Calculated properties

* H1 Po1 Rb3 (space group No. 166), neutral oxygen in an interstitial position (O_i), 35-atom host supercell: DFT-HSE06 theoretical largest energy gap near the Fermi level 1.875 eV, theoretical E_gap (HOMO-LUMO) 1.875 eV
* chalcopyrite-type CuPN2: DFT-HSE06 theoretical largest energy gap near the Fermi level 3.315 eV, theoretical E_gap (HOMO-LUMO) 3.315 eV
* zinc-blende HgSe (space group No. 216), beryllium replacing mercury (Be_Hg), 1-in-16 replacement: PBE0 theoretical largest energy gap near the Fermi level 0.620 eV, theoretical E_gap (HOMO-LUMO) 0.620 eV [expt.: undoped HgSe (F-43m): band gap = 0.0 eV (zero-gap material)]
* Co1 O2 Se2 Sr2 Zn1 (space group No. 8), fluorine replacing oxygen (F_O) (next to 1 Zn), 1-in-8 replacement: DFT-HSE06 theoretical largest energy gap near the Fermi level 2.208 eV, theoretical E_gap (HOMO-LUMO) 0.000 eV
* MgZn7O8 (space group C2/m), neutral O vacancy (site 2 of 4), 48-atom cell: DFT-r2SCAN theoretical largest energy gap near the Fermi level 1.484 eV, theoretical E_gap (HOMO-LUMO) 1.484 eV
* Ge1 O8 Si2 Zn2 (space group No. 12): SOGGA11-X theoretical largest energy gap near the Fermi level 6.913 eV, theoretical E_gap (HOMO-LUMO) 6.913 eV
* Ca3 In1 Na3 P4 (space group No. 186): DSH theoretical largest energy gap near the Fermi level 2.015 eV, theoretical E_gap (HOMO-LUMO) 2.015 eV
* F5 In1 Zn1 (space group No. 15): DFT-HSE06 theoretical largest energy gap near the Fermi level 5.469 eV, theoretical E_gap (HOMO-LUMO) 5.469 eV
* Cd8S3Se5 (space group P3m1), Sb substituting for Se (site 2 of 5), 1 in 15: DD-PBE0 (remark: doubtful: differences from other cells or methods may come from unequal k-meshes, smearings or other settings) theoretical largest energy gap near the Fermi level 0.542 eV
* BiSbSe2Te (space group R3m), Ti substituting for Sb, 25% Ti: HSEsol (remark: doubtful) theoretical largest energy gap near the Fermi level 0.494 eV [expt.: undoped BiSbSe2Te (alloy, R-3m): band gap = 0.16 eV (300 K, onset of infrared transmittance)]
* K1 Na2 P1 (space group No. 59), neutral helium in an interstitial position (He_i), 32-atom host supercell: DFT-HSE06 theoretical largest energy gap near the Fermi level 0.959 eV, theoretical E_gap (HOMO-LUMO) 0.959 eV
* β-cristobalite SiO2 (space group No. 122), bromine replacing oxygen (Br_O), 1-in-16 replacement: DFT-HSE06 theoretical largest energy gap near the Fermi level 3.745 eV, theoretical E_gap (HOMO-LUMO) 1.776 eV, net magnetic moment of the simulation cell (spin only) 1 μB, largest local spin magnetic moment μ_spin 0.085 μB [expt.: undoped SiO2 (amorphous, fused silica): band gap = 9.0 eV (298 K)]
* Cu6 Se8 Sn1 W1 (space group No. 216): DFT-HSE06 theoretical largest energy gap near the Fermi level 1.137 eV, theoretical E_gap (HOMO-LUMO) 1.137 eV
* Ge3 Si1 (space group No. 63), neutral silicon-on-germanium antisite (Si_Ge) (next to 4 Ge), 32-atom host supercell: GAM theoretical largest energy gap near the Fermi level 0.508 eV, theoretical E_gap (HOMO-LUMO) 0.508 eV
* Ca2 O4 Sn1 (space group No. 55), hafnium replacing tin (Hf_Sn), 1-in-4 replacement: HISS theoretical largest energy gap near the Fermi level 5.598 eV, theoretical E_gap (HOMO-LUMO) 5.598 eV [expt.: undoped Ca2 O4 Sn1 (Pbam): band gap = 5.05 eV]
* Hf1 O4 Sn1 (space group No. 47), chlorine replacing oxygen (Cl_O) (next to 1 Hf and 2 Sn), doped with 6.25% chlorine: DFT-HSE06 theoretical largest energy gap near the Fermi level 2.968 eV, theoretical E_gap (HOMO-LUMO) 0.000 eV
* Pb3O4 (space group P42/mbc): PBE0-1/3 theoretical largest energy gap near the Fermi level 3.386 eV, theoretical E_gap (HOMO-LUMO) 3.386 eV [expt.: band gap = 2.25 eV (red lead)]
* Hf3 S1 Se9 Zr2 (space group No. 156), neutral hafnium-on-zirconium antisite (Hf_Zr) (site 2 of 2), 45-atom host supercell: HSE06+D3(BJ) theoretical largest energy gap near the Fermi level 1.047 eV, theoretical E_gap (HOMO-LUMO) 1.047 eV
* Cs1 I6 Rb2 Y1 (space group No. 146), bromine replacing iodine (Br_I) (site 1 of 2), 1-in-18 replacement: DFT-HSE06 theoretical largest energy gap near the Fermi level 4.704 eV, theoretical E_gap (HOMO-LUMO) 4.704 eV
* β-Ga2Se3 (space group Cc), Nb substituting for Ga (site 2 of 2), 1 in 12: CAM-B3LYP theoretical largest energy gap near the Fermi level 4.144 eV, theoretical E_gap (HOMO-LUMO) 4.144 eV, net magnetic moment of the simulation cell (spin only) 2 μB, largest local spin magnetic moment μ_spin 1.339 μB [expt.: undoped Ga2Se3 (β, Cc): band gap = 1.98 eV (300 K, electrical)]
* Al1 Ga2 In3 P6 (space group No. 6), neutral vacant phosphorus site (Va_P) (site 1 of 6), 24-atom host supercell: DFT-HSE06 (remark: doubtful: the cells may be in different spin or electronic states, so their differences needn't come from the stated change) theoretical largest energy gap near the Fermi level 0.812 eV, net magnetic moment of the simulation cell (spin only) 0.000 μB, largest local spin magnetic moment μ_spin 0.000 μB
* Au1 I4 K1 O12 (space group No. 1), tin replacing iodine (Sn_I) (site 3 of 4), doped with 8.33% tin: CAM-B3LYP (remark: doubtful) theoretical largest energy gap near the Fermi level 3.859 eV
* pyrite-type SiN2, cadmium replacing silicon (Cd_Si), doped with 25% cadmium: DFT-HSE06 (remark: doubtful: the cells may be in different spin or electronic states, so their differences needn't come from the stated change) theoretical largest energy gap near the Fermi level 4.090 eV, theoretical E_gap (HOMO-LUMO) 0.000 eV
* In2 S5 Zn2 (space group No. 160), cadmium replacing zinc (Cd_Zn) (site 1 of 2), 1-in-8 replacement: HISS theoretical largest energy gap near the Fermi level 1.266 eV, theoretical E_gap (HOMO-LUMO) 1.266 eV [expt.: undoped In2 S5 Zn2 (IIIa, R3m): band gap = 2.5 eV (300 K, direct, E perpendicular to c, reflection)]